Compound	Symmetry	System	Theory	Atomic volume [Å^3/atom]	measured
L12 Pt3Sn	Pm-3m	at 6 GPa	PET-OMAD-S (machine-learned potential)	15.6	Pt3Sn (Pm-3m) at ambient pressure: volume 16.00 Å³/atom (diffraction)
osmium(IV) sulfide (OsS₂)	P4₂/mnm	-	optB88-vdW	17.8	OsS2 (Pa-3): volume 14.79 Å³/atom (diffraction)
Ti₃YN₄	Pm-3m	-	DFT (PBE)	10.9	-
tantalum trialuminide (TaAl₃)	P4/mmm	-	DFT (LDA)	16.0	TaAl3 (I4/mmm): volume 15.75 Å³/atom (293 K, diffraction)
TiAl3	Cmmm	-	DFT (r2SCAN)	16.0	-
LiRbSe	P4/nmm	-	DFT (LDA)	24.3	-
CrB-type VB	Cmcm	-	PET-OMat-S (machine-learned potential)	9.1	volume 9.16 Å³/atom (295 K, diffraction)
ordered Zn₀.₅Cd₀.₅O	P4/mmm	-	DFT (PBE)	12.0	-